DFT results

* an isolated pair of neutral Mn and In atoms, lowest electronic state found, head-on collision, by centre-of-mass energy: scalar-relativistic MP2 (remark: not checked against measurements) r_min at 3000 eV 0.432 Å
* CaF2-type PtAl2: optB88-vdW//rev-vdW-DF2 enthalpy of formation -0.96 eV atom⁻¹; vs observed: formation enthalpy -252 kJ/mol (quoted from the de Boer and Pretorius compilations)
* reaction 4 PtSi(s) + PtCl2(CO)2(g) → 5/2 Pt2Si(s) + SiO2(s) + 2 C(s) + 1/2 SiCl4(g): optB88-vdW//rev-vdW-DF2 (remark: this method missed its lab check, putting depositions too far uphill) ΔEel for the reaction -7.96 eV, free energy of reaction, ΔGr, at 200 °C and a partial pressure of 1 bar for each gas -6.94 eV, free energy of reaction, ΔGr, at 300 °C and a partial pressure of 1 bar for each gas -6.74 eV, free energy of reaction, ΔGr, at 400 °C and a partial pressure of 1 bar for each gas -6.54 eV
* a-InGaZnO (In:Ga:Zn = 10:1:1), In atom (bonded to 6 O; to 5 O without the defect; 3.64 Å from the defect) at an O vacancy holding one H (charge -1; as H on metal; the missing O was bonded to 3 In; nearest metals Ga at 1.6 Å, In at 2.1 Å, In at 2.1 Å, In at 2.2 Å and In at 3.9 Å): LAK on r2SCAN geometries (remark: such values missed their lab check, which had only other elements; a learned potential made the glass; it may ionize in a larger cell; metals trap two of the electrons, and in HSE06 such forms are almost never as stable as charge +1) ¹¹⁵In nuclear quadrupole coupling constant (C_Q) -152 MHz